DFT results

Task: estimate the r2SCAN+U+rVV10 result for Tl<sub>4</sub>Fe<sub>3</sub>Cl<sub>12</sub> (C2/m, no. 12).
Answer: V/N 24 A^3/atom

Task: estimate the r2SCAN+rVV10 result for Cl6 Cs2 Ru1 (Fm-3m).
Answer: V/N 29 A^3/atom

Task: estimate the r2SCAN+U result for LiCrV<sub>6</sub>O<sub>8</sub> (C2/m, no. 12).
Answer: V/N 10 A^3/atom

Task: estimate the r²SCAN result for Li<sub>3</sub>Mn<sub>4</sub>As<sub>4</sub> (P-42m, no. 111).
Answer: V/N 19 A^3/atom

Q: What does r2SCAN+rVV10 give for Sc<sub>2</sub>BeC<sub>2</sub> (I4/mmm, no. 139)?
A: The V/N is 13 A^3/atom.

Task: estimate the GGA-PBE result for rhombohedral K2Sn2O3 (R-3m).
Answer: V/N 22 A^3/atom
In the lab, it shows a volume of 21.28 Å³/atom (diffraction).

Task: estimate the r2SCAN+rVV10 result for MnBr<sub>2</sub> (P-1, no. 2).
Answer: V/N 27 A^3/atom

Q: What does r²SCAN give for HoClF<sub>2</sub> (P4<sub>2</sub>/mnm, no. 136)?
A: The V/N is 21 A^3/atom.

Task: estimate the r2SCAN+rVV10 result for Cs3Cu7Se6 (Cm) (no spin).
Answer: V/N 23 A^3/atom

Q: What does r2SCAN+D4 give for SbF<sub>3</sub> (P4<sub>2</sub>/mnm, no. 136)?
A: The V/N is 16 A^3/atom.
In the lab, SbF3 (Ama2) shows a volume of 16.76 Å³/atom (diffraction).

Q: What does r2SCAN+rVV10 give for Cd<sub>2</sub>Mn<sub>5</sub>Fe<sub>2</sub>S<sub>10</sub> (P1, no. 1)?
A: The V/N is 22 A^3/atom.

Q: What does GGA-PBE give for LiYGe (P-62m, no. 189)?
A: The V/N is 21 A^3/atom.

Task: estimate the r²SCAN result for ReAsTe (Pmn2<sub>1</sub>, no. 31) (treated as non-magnetic).
Answer: V/N 20 A^3/atom

Task: estimate the r2SCAN+U result for cubic Ba$_2$O$_6$ReTi (Fm$\bar{3}$m).
Answer: V/N 13 A^3/atom

Task: estimate the GGA-PBE result for LiCoS<sub>2</sub> (P-3m1, no. 164).
Answer: V/N 14 A^3/atom

Q: What does HSE06+D3 give for BaPb<sub>2</sub>I<sub>6</sub> (R-3m, no. 166)?
A: The V/N is 43 A^3/atom.

Task: estimate the r²SCAN result for AlTi<sub>3</sub>N<sub>4</sub> (Pm-3m, no. 221).
Answer: V/N 9 A^3/atom

Q: What does r²SCAN give for V2O2N (C2/m)?
A: The V/N is 11 A^3/atom.

Task: estimate the r2SCAN+rVV10 result for BaCaCl<sub>4</sub> (P2<sub>1</sub>/c, no. 14).
Answer: V/N 30 A^3/atom

Q: What does HSE06 give for LiBF<sub>4</sub> (I4<sub>1</sub>/a, no. 88)?
A: The V/N is 12 A^3/atom.
When LiBF4 (P3121) is measured, the volume is 12.67 Å³/atom (200 K, diffraction).

Task: estimate the r²SCAN result for EuCuSn<sub>2</sub> (Cmcm, no. 63).
Answer: V/N 24 A^3/atom

Q: What does r2SCANh give for LiOsO<sub>2</sub>F<sub>2</sub> (I4<sub>1</sub>md, no. 109)?
A: The V/N is 10 A^3/atom.

Q: What does r²SCAN give for SrUON2 (Pnma)?
A: The V/N is 15 A^3/atom.

Q: What does r²SCAN give for Pb<sub>2</sub>LuTaO<sub>6</sub> (C2/c, no. 15)?
A: The V/N is 14 A^3/atom.

Q: What does r²SCAN give for K4CuO4 (P-1)?
A: The V/N is 18 A^3/atom.

Task: estimate the r²SCAN result for LaEu<sub>2</sub>Pt<sub>7</sub>B<sub>2</sub> (R-3m, no. 166).
Answer: V/N 17 A^3/atom

Task: estimate the r²SCAN result for YMnCo<sub>4</sub> (P6<sub>3</sub>/mmc, no. 194).
Answer: V/N 14 A^3/atom

Task: estimate the r2SCAN+rVV10 result for Ag<sub>2</sub>MgSiSe<sub>4</sub> (I-42m, no. 121).
Answer: V/N 25 A^3/atom

Task: estimate the r²SCAN result for LaCo3Ga2 (P6/mmm).
Answer: V/N 16 A^3/atom

Task: estimate the HSE06 result for CaBiF<sub>7</sub> (Imma, no. 74).
Answer: V/N 23 A^3/atom

Q: What does r²SCAN give for LaRe<sub>4</sub>Sb<sub>12</sub> (Im-3, no. 204)?
A: The V/N is 25 A^3/atom.

Q: What does r2SCAN+rVV10 give for CaSb<sub>2</sub>O<sub>4</sub> (I4/mmm, no. 139)?
A: The V/N is 15 A^3/atom.